{"formula": "tetragonal SrCa3Au4", "sg": "P4/mmm, No. 123", "case": "neutral point defect V_Ca (site 1 of 3), 32-atom cell", "xc": "r2SCAN+SOC", "DOS near E_F (about ±0.4 eV) [states/eV per atom]": 0.564}
{"formula": "orthorhombic HfZrMo2Si2", "sg": "Pmn2_1, No. 31", "xc": "SCAN+rVV10", "DOS near E_F (about ±0.4 eV) [states/eV per atom]": 0.419}
{"formula": "trigonal SnGe2Si5", "sg": "P3m1, No. 156", "case": "point defect P_Si (site 4 of 10), 1 in 30", "xc": "DFT (r2SCAN)", "substitution energy E_sub [eV]": 0.41}
{"formula": "trigonal Hf10Ga6C(11-20) slab", "sg": "P-31m, No. 162", "case": "7.9 Å film", "xc": "DFT-PBEsol", "DOS near E_F (about ±0.2 eV) [states/eV per atom]": 0.908}
{"formula": "rhombohedral Hf2Nb2TiC5", "sg": "R3m, No. 160", "case": "point defect Zr_Ti, 1 in 4", "xc": "r2SCAN+rVV10", "DOS near E_F (about ±0.4 eV) [states/eV per atom]": 0.271}
{"formula": "hexagonal LaIr3Pt2", "sg": "P6/mmm, No. 191", "xc": "DFT (r2SCAN)", "cell parameter a [Å]": 5.362, "c lattice constant [Å]": 4.353}
{"formula": "1T-SiTe2", "sg": "P-3m1, No. 164", "xc": "DFT (LDA)", "DOS near E_F (about ±0.4 eV) [states/eV per atom]": 0.447}
{"formula": "monoclinic AgNiO2(100) slab", "sg": "C2/m, No. 12", "case": "5.2 Å film", "xc": "hybrid DFT (HSE06)", "maximum local spin moment [μB]": 0.896}
{"formula": "trigonal AgAlS2", "sg": "P3m1, No. 156", "xc": "DD-r2SCANH", "calculated largest eigenvalue gap in the neighborhood of the Fermi level [eV]": 3.231, "calculated energy separation between the highest filled and lowest empty states [eV]": 3.231, "experiment": "AgAlS2 (I-42d): band gap 3.13 eV (single crystal, room-temperature gap)"}
{"formula": "MoWRh6Al4", "sg": "I4/mmm", "xc": "PET-OMat-S (machine-learned potential)", "enthalpy of formation [eV/atom]": -0.75}
{"formula": "rhombohedral LiUO3", "sg": "R3c, No. 161", "case": "point defect Hg_Li, 1 in 8", "xc": "hybrid DFT (HSE06)", "calculated energy separation between the highest filled and lowest empty states [eV]": 1.184, "total magnetic moment per cell [μB]": 7, "maximum local spin moment [μB]": 1.075}
{"formula": "ZrIn2Ga", "sg": "I4/mmm", "case": "neutral Ga vacancy, 36-atom cell", "xc": "DFT-PBEsol", "DOS near E_F (about ±0.4 eV) [states/eV per atom]": 0.421}
{"formula": "tetragonal Na2BeGeSe4", "sg": "I-4, No. 82", "case": "neutral point defect V_Na (site 2 of 2), 32-atom cell, from the pure elements", "xc": "TM", "remark": "doubtful: it includes the strain energy of another functional's geometry", "energy of formation [eV]": 3.09}
{"formula": "monoclinic Hg2ZnTe3(010) slab", "sg": "Cc, No. 9", "case": "20.3 Å film", "xc": "DFT-PBEsol", "E_vac − E_VBM [eV]": 4.88}
{"formula": "Cs2TiF6", "sg": "Fm-3m", "case": "Sb substituting for Ti, 1 in 4", "xc": "DFT (LDA)", "total magnetic moment per cell [μB]": 1, "maximum local spin moment [μB]": 0.573}
{"formula": "monoclinic Ge3Se4(010) slab", "sg": "C2/m, No. 12", "case": "7.4 Å film", "xc": "DFT-PBEsol", "electron affinity χ [eV]": 4.70}
{"formula": "triclinic InSbSTe2", "sg": "P1, No. 1", "case": "neutral point defect V_In (site 2 of 2), 30-atom cell, from the pure elements", "xc": "r2SCAN+D4", "remark": "doubtful", "energy of formation [eV]": 2.15}
{"formula": "orthorhombic Ca6Pd5Ag", "sg": "Cmmm, No. 65", "xc": "DFT (LDA)", "DOS near E_F (about ±0.4 eV) [states/eV per atom]": 0.343}
{"formula": "monoclinic Sn4AsSeS2", "sg": "P2/m, No. 10", "case": "neutral point defect As_Se, 32-atom cell, from the pure elements", "xc": "PET-OMat-S (machine-learned potential)", "energy of formation [eV]": 0.86}
{"formula": "tetragonal HfNb2Ga2(100) slab", "sg": "P4/mbm, No. 127", "case": "17.5 Å film", "xc": "hybrid DFT (HSE06)", "remark": "doubtful: it includes the strain energy of another functional's geometry", "E_surf [J/m^2]": 2.69}
{"formula": "Ag5Al", "case": "(10-10) film, about 9 Å thick ({11-20} on the underlying hexagonal axes)", "xc": "vdW-DF3-opt1", "work function [eV]": 4.60}
{"formula": "rhombohedral InSbTe2(10-10) slab", "sg": "R-3m, No. 166", "case": "7.7 Å film", "xc": "hybrid DFT (HSE06)", "electron affinity χ [eV]": 3.98}
{"formula": "Mo4Cr3", "sg": "I4/mmm", "case": "(100) surface, 7.5 Å film", "xc": "DFT-PBEsol", "E_surf [J/m^2]": 3.43}
{"formula": "Mo2CuAl9", "sg": "P312", "xc": "r2SCAN+rVV10", "DOS near E_F (about ±0.4 eV) [states/eV per atom]": 0.455}